Compound, Symmetry, Case, experimental value, Theory, Remark, Calculated band gap [eV]
tetragonal La₂Sb, I4/mmm, -, "band gap = 0 eV (a metal, no gap)", GGA-PBE, -, 0.00
monoclinic SnSiO₄, P2, +0.75% uniaxial strain along [010], -, GGA-PBEsol, -, 2.66
Pb8C7Ge, P3m1, -, -, r²SCAN, -, 0.00
MgZnO2, C2/m, "+3% biaxial strain in the (001) plane, other dimensions held", "MgZnO2 (alloy, P63mc): band gap = 4.5 eV (film)", GGA-PBE, -, 1.87
tetragonal PdNaCsI₂Br₄, I4̄m2, -, -, GGA-PBE, -, 0.49
monoclinic HfGeSiO₆, P2, -, -, HSE06@PBE, -, 6.14
wurtzite gallium monophosphide, P6₃mc, -, "GaP (wurtzite, P63mc): band gap = 2.13 eV (nanostructure, 4 K)", PBE0@PBE, -, 2.69
cubic Cs₂TiCl₆ (cesium titanium(IV) chloride), Fm3̄m, -, "Cs2TiCl6 (Fm-3m): optical gap = 2.54 eV (film, optical absorption onset)", WC, -, 2.24
YScN2, P4/mmm, -, -, HSE, -, 0.95
BiAsSe2Te, -, "sheet, on the lattice of BiSbSe2Te", -, GGA-PBEsol, -, 0.65
cubic Ni₃CoSi₈, Pm3̄m, -0.8% biaxial strain in the (110) plane, -, GGA-PBEsol, -, 0.00
SnSb₂Te₄, -, "atomically thin sheet, +3% biaxial strain in its plane", -, HSE06@PBE, -, 0.71
rock-salt aluminium nitride, -, at 3 GPa, "AlN (phase not stated) at ambient pressure: band gap = 6.2 eV (extrapolated to 0 K, Varshni fit)", GGA-PBEsol, -, 4.65
cubic ZrHfBa₂O₆, Fm3̄m, -, -, HSE06@PBE, -, 5.13
Cd2SSe, R3m, -, -, LAK, -, 1.52
trigonal W₄S₇Se, P3m1, -2% uniaxial strain along [11-20], -, optB88-vdW, -, 0.84
CrSb2, Fdd2, "+3% biaxial strain in the (010) plane, other dimensions held", "unstrained CrSb2 (marcasite, Pnnm): band gap = 0.07 eV", DFT-LDA, -, 0.00
tetragonal SnSiGe₂, P4̄m2, -, -, HSE03, "doubtful: the step to a band edge, which was taken from another method's bands, may not hold here", 0.44
rock-salt barium monosulfide, -, -, "band gap = 3.81 eV (NaCl structure, 2 K, indirect, X-Gamma)", B3LYP, -, 3.60
monoclinic CrMo₅W₂N₈, Pm, "-3% uniaxial strain along [010], other dimensions held", -, GGA-PBEsol, -, 0.00
trigonal AlGaN₂, P3m1, -, -, GW (G0W0 from PBE), -, 4.06
ZnTe (zinc telluride), -, +2.25% biaxial strain in the (001) plane, unstrained ZnTe (F-43m): band gap = 2.2 eV (approximate), GW (G0W0 from PBE), -, 2.03
rhombohedral MgSiN₂ (magnesium silicon nitride), R3m, +3% biaxial strain in the (0001) plane, "unstrained MgSiN2 (wurtzite-type superstructure, orthorhombic, Pna21): band gap = 5.6 eV (powder, X-ray absorption and emission spectroscopy)", SCAN, -, 1.73
orthorhombic NiCoFeMn, Cmmm, at 1.5 GPa, -, r²SCAN, -, 0.00